We ran PET-OMAD-S (machine-learned potential) on trigonal Zn3HgS3Se (space group No. 156) (remark: without LO-TO splitting) and found that its highest-frequency Γ mode without LO–TO splitting is 331 cm^-1.
When Hf4RuCo (space group I422) is calculated with r²SCAN (remark: without LO-TO splitting), the highest-frequency Γ mode without LO–TO splitting is 250 cm^-1.
We ran HSE on cubic EuAgMgCa (space group No. 216) (remark: not the ground state; without LO-TO splitting) and found that its highest-frequency Γ mode without LO–TO splitting is 183 cm^-1.
When trigonal ZrLaSbO6 (space group No. 149) is calculated with GGA-PBEsol (remark: without LO-TO splitting), the highest-frequency Γ mode without LO–TO splitting is 635 cm^-1.
We ran rev-vdW-DF2 on GaSi2HS (space group P3m1) (remark: without LO-TO splitting) and found that its highest-frequency Γ mode without LO–TO splitting is 2098 cm^-1.
We ran LDA on monoclinic Hg3ZnTeSe3 (space group No. 8) (remark: without LO-TO splitting) and found that its highest-frequency Γ mode without LO–TO splitting is 216 cm^-1.
When GaIn2AlN4 (space group I-4) is calculated with r²SCAN (remark: without LO-TO splitting), the highest-frequency Γ mode without LO–TO splitting is 681 cm^-1.
We ran GGA-PBEsol on hexagonal GaZr2N (space group No. 194) (remark: without LO-TO splitting) and found that its highest-frequency Γ mode without LO–TO splitting is 531 cm^-1.
We ran GGA-PBEsol on orthorhombic Mo2SiGe (space group No. 47) (remark: without LO-TO splitting) and found that its highest-frequency Γ mode without LO–TO splitting is 350 cm^-1.
We ran GGA-PBEsol on rhombohedral TaLaBa2O6 (space group No. 148) (biaxial ε∥ = +2.4%, (10-10) plane) (remark: without LO-TO splitting) and found that its highest-frequency Γ mode without LO–TO splitting is 756 cm^-1.
We ran GGA-PBEsol on tetragonal HgMgBe2Se4 (space group No. 82) (remark: without LO-TO splitting) and found that its highest-frequency Γ mode without LO–TO splitting is 508 cm^-1.
We ran r²SCAN on rhombohedral ZnLuPO (space group No. 166) (under uniaxial strain of -0.8% in the [1-100] direction) (remark: without LO-TO splitting) and found that its highest-frequency Γ mode without LO–TO splitting is 490 cm^-1.
We ran PET-OMat-S (machine-learned potential) on trigonal HgMn3Se2Te2 (space group No. 156) (remark: not the ground state; without LO-TO splitting) and found that its highest-frequency Γ mode without LO–TO splitting is 210 cm^-1.
When In4Al3P4Sb3 (space group R3m) is calculated with GGA-PBEsol (remark: without LO-TO splitting), the highest-frequency Γ mode without LO–TO splitting is 427 cm^-1.
We ran HSE on orthorhombic InMn2Hf3 (space group No. 65) (at the lattice parameters of Hf3Ti2In) (remark: without LO-TO splitting) and found that its highest-frequency Γ mode without LO–TO splitting is 165 cm^-1.
We ran r²SCAN on rhombohedral CaLi2Na2P2 (space group No. 166) (remark: without LO-TO splitting) and found that its highest-frequency Γ mode without LO–TO splitting is 410 cm^-1.
We ran PET-OMat-S (machine-learned potential) on orthorhombic FeBa2O3 (space group No. 71) (remark: without LO-TO splitting) and found that its highest-frequency Γ mode without LO–TO splitting is 421 cm^-1.
When orthorhombic RhCo (space group No. 38) (at the lattice parameters of FeCo) is calculated with GGA-PBEsol (remark: without LO-TO splitting), the highest-frequency Γ mode without LO–TO splitting is 408 cm^-1.
We ran MACE-MPA-0 (machine-learned potential) on orthorhombic SnAu2Ba2 (space group No. 71) (biaxial ε∥ = +3%, (100) plane) (remark: without LO-TO splitting) and found that its highest-frequency Γ mode without LO–TO splitting is 79 cm^-1.
As measured, SiSe2 (bulk chain structure of edge-sharing tetrahedra, Ibam) has a highest zone-centre phonon of 515 cm⁻¹ (Raman). When hexagonal SiSe2 (space group No. 182) is calculated with GGA-PBEsol (remark: without LO-TO splitting), the highest-frequency Γ mode without LO–TO splitting is 431 cm^-1.
When ZnAlPS (space group R3m) is calculated with PET-MAD-S 1.6 (machine-learned potential) (remark: without LO-TO splitting), the highest-frequency Γ mode without LO–TO splitting is 454 cm^-1.
When rhombohedral PbCdTe2 (space group No. 166) is calculated with PET-OMAD-S (machine-learned potential) (remark: without LO-TO splitting), the highest-frequency Γ mode without LO–TO splitting is 123 cm^-1.
We ran rev-vdW-DF2 on AuCNS (space group R3m) (remark: without LO-TO splitting) and found that its highest-frequency Γ mode without LO–TO splitting is 2115 cm^-1.
When monoclinic TlK2RbCl4 (space group No. 10) is calculated with r²SCAN (remark: without LO-TO splitting), the highest-frequency Γ mode without LO–TO splitting is 150 cm^-1.
Experiment gives unstrained MgSiN2 (wurtzite-derived orthorhombic, Pna21) a highest zone-centre phonon of 1026 cm⁻¹ (powder, Raman). We ran GGA-PBEsol on orthorhombic MgSiN2 (space group No. 33) (under uniaxial strain of -2.4% in the [100] direction) (remark: without LO-TO splitting) and found that its highest-frequency Γ mode without LO–TO splitting is 950 cm^-1.
We ran HSE on orthorhombic Mo2HfTaP4 (space group No. 25) (remark: without LO-TO splitting) and found that its highest-frequency Γ mode without LO–TO splitting is 438 cm^-1.
When cubic In2Pt6N (space group No. 225) is calculated with HISS (remark: without LO-TO splitting), the highest-frequency Γ mode without LO–TO splitting is 392 cm^-1.
We ran LDA on rhombohedral KBrCl2 (space group No. 166) (remark: without LO-TO splitting) and found that its highest-frequency Γ mode without LO–TO splitting is 286 cm^-1.
We ran GGA-PBEsol on TiCo2Si (space group Fm-3m) (remark: without LO-TO splitting) and found that its highest-frequency Γ mode without LO–TO splitting is 327 cm^-1.
We ran LDA on chalcopyrite SnZnP2 (under uniaxial strain of +0.8% in the [001] direction) (remark: without LO-TO splitting) and found that its highest-frequency Γ mode without LO–TO splitting is 359 cm^-1.
We ran GGA-PBEsol on PtPd3 (space group Pm-3m) (on the lattice of PtNi3) (remark: without LO-TO splitting) and found that its highest-frequency Γ mode without LO–TO splitting is 366 cm^-1.
When SiGe5 (space group P-4m2) is calculated with r²SCAN (remark: without LO-TO splitting), the highest-frequency Γ mode without LO–TO splitting is 403 cm^-1.